First-principles data

As, two-dimensional (2D) nanosheet, uniaxially strained in-plane by +2%, normal to a shortest lattice vector
functional: revTPSS
effective mass of electrons: 0.38 m0

ScGaO3 (space group R3c, rhombohedral), +1.6% [11-20] uniaxial strain
functional: PBE
strain energy: 1.745 meV atom⁻¹
applied uniaxial stress (σ > 0 for tension): 3.354 GPa

ZnCdO2 (space group P3m1, trigonal)
functional: PBEsol
lowest zone-center optical phonon frequency (negative if imaginary): 62.06 cm-1

MgReSbBi (space group I4/mmm), at 2 GPa
functional: PBEsol
density of states within about 0.2 eV of the Fermi energy: 0.790 states/eV per atom

Al2Mg (space group Fd-3m, cubic)
functional: PBEsol
length of lattice vector a: 7.629 Å
volumetric mass density: 2.341 g cm⁻³
mean NN distance: 2.853 Å
minimum first-shell distance around Mg: 3.163 Å
largest Mg–ligand distance in the first coordination shell: 3.304 Å

rutile TiO2 (space group P42/mnm), -1% uniaxial strain along [100]
functional: PBEsol
strain energy: 0.443 meV atom⁻¹
applied uniaxial stress (σ > 0 for tension): -1.196 GPa

marcasite-type RuSb2, +1.5% biaxial strain in (100), no Poisson relaxation
functional: PET-OMat-S (machine-learned potential)
remark: without LO-TO splitting
highest-frequency Γ mode without LO–TO splitting: 219 cm-1

MgZnO2 (space group R3m), +2.4% biaxial strain in the (0001) plane
functional: PBEsol+D3(BJ)
average volume per atom: 12.0 Å3/atom

alpha-CoSO4, pressure: 3 GPa
functional: r2SCAN
remark: without LO-TO splitting
highest-frequency Γ mode without LO–TO splitting: 1230 cm-1

Ti2SrSnO6 (space group Amm2, orthorhombic)
functional: r2SCAN
effective mass of electrons: 0.90 m0

ζ′-GaAg2, pressure: 1.5 GPa
functional: PBEsol
average volume per atom: 16.0 Å3/atom

Ge3Si (space group R3m, rhombohedral), shear strain of +1.2% between the [0001] and [11-20] directions
functional: PBE
remark: without LO-TO splitting
highest-frequency Γ mode without LO–TO splitting: 383 cm-1

Ru4NbMoTi2 (space group Pmmm, orthorhombic), (100)-plane biaxial strain: -3.6%
functional: PBE
length of lattice vector a: 3.162 Å
b-axis length: 5.851 Å
length of lattice vector c: 6.269 Å
volumetric mass density: 9.864 g cm⁻³
mean NN distance: 2.636 Å
minimum first-shell distance around Nb: 2.722 Å

InGeSbTe4 (space group I-4m2, tetragonal), pressure: 8 GPa
functional: r2SCAN
density of states within about 0.2 eV of the Fermi energy: 0.304 states/eV per atom

MgCdSe2 (space group P3m1, trigonal)
functional: PET-OMat-S (machine-learned potential)
average volume per atom: 28.4 Å3/atom

WMoO4 (space group Cm)
functional: LDA
calculated band gap E_g: 0.77 eV

YInAs2N4 (space group P-4m2, tetragonal)
functional: AM05
remark: doubtful: it includes the strain energy of another functional's geometry
formation enthalpy: -0.17 eV per atom

Ca2SSe (space group P-6m2, hexagonal)
functional: r2SCAN
average volume per atom: 30.1 Å3/atom

CrTa5C3Si3 (space group Cm, monoclinic)
functional: PBEsol
formation enthalpy: -0.35 eV per atom

Ti2NbSi6 (space group C222, orthorhombic), -1.5% [010] uniaxial strain
functional: PBE
average volume per atom: 14.2 Å3/atom

Sc2Se2Te, sheet
functional: LDA
calculated lowest direct band-gap energy E_dir: 1.245 eV

NaFeW2O8 (space group P2/c)
functional: PBE+U
highest spin moment of any atom: 4.320 μ_B
experimental value: ordered moment 4.5 μB (single crystal, for Fe, 1.6 K, single-crystal neutron diffraction)

AlGaNAs (space group Pmm2, orthorhombic), lattice fixed to that of GaAlNP
functional: PBE
mean NN distance: 2.073 Å
mean bond length between the As site and its 4 nearest neighbours: 2.349 Å

In2SeS (space group P-3m1, trigonal)
functional: LDA
bulk modulus B_0: 32 GPa